DFT results

orthorhombic TaNbWSi₆ (Fmm2)
functional: optB88-vdW
remark: doubtful: it includes the strain energy of another functional's geometry
E_f: -0.19 eV per atom

cubic Co₂FeSi (Pm3̄m)
functional: MS2
remark: doubtful: it includes the strain energy of another functional's geometry
E_f: -0.36 eV per atom
experimental value: Co2FeSi (Fm-3m): formation enthalpy -154 kJ/mol (powder, 298 K, high-temperature direct synthesis calorimetry)